Q: What does r²SCAN give for Ni₂Pt₃ (space group P4/m)?
A: The net magnetization is 0.6 μB per atom.

Task: estimate the r²SCAN result for TlTcO₃ (space group Pm3̄m).
Answer: V/N 12 Å³ per atom

Q: What does r²SCAN give for Ta₂Fe₃Ge (space group P6₃/mmc)?
A: The calculated bandgap is 0.0 eV.

Task: estimate the r2SCAN+U result for Co₄B₆O₁₃ (space group I4̄3m).
Answer: calculated bandgap 3.6 eV

Q: What does r²SCAN give for Nb₃Mn₂FeC (space group Fd3̄m)?
A: The formation energy from the elements is -0.2 eV atom⁻¹.

Task: estimate the derived from DFT (r2SCAN) result for Na₁₀CaIn₈TiS₂₀ (space group P2).
Answer: r2SCAN mean-field band gap underlying one-shot GW 1.55 eV

Q: What does r²SCAN give for Rh₃F₄ (space group R3)?
A: The D_calc is 7.49 g/cc, the energy relative to the most stable decomposition products is 91 meV/atom, the cohesive energy of the solid is 4.12 eV atom⁻¹ and the electronic DOS g(E_F) is 0.36 per eV per atom.

Task: estimate the HSE result for LiInSi₂N₄ (space group Pc).
Answer: net magnetization 0.0 μB per atom

Task: estimate the r2SCANh result for Li₃Mo₄O₅N₃ (space group Cmc2₁).
Answer: net magnetization 0.0 μB per atom

When Fe2TiO5 (Cmcm) is measured, the volume is 11.32 Å³/atom (diffraction).
Task: estimate the r²SCAN result for pseudobrookite iron(III) titanate.
Answer: V/N 11 Å³ per atom

Q: What does r2SCAN+rVV10 give for Hf₂SnO₆ (space group P2₁/c)?
A: The formation energy from the elements is -3.2 eV atom⁻¹.

Task: estimate the r2SCAN+U result for Fe₂O(PO₄) (space group I4₁md).
Answer: net magnetization 0.0 μB per atom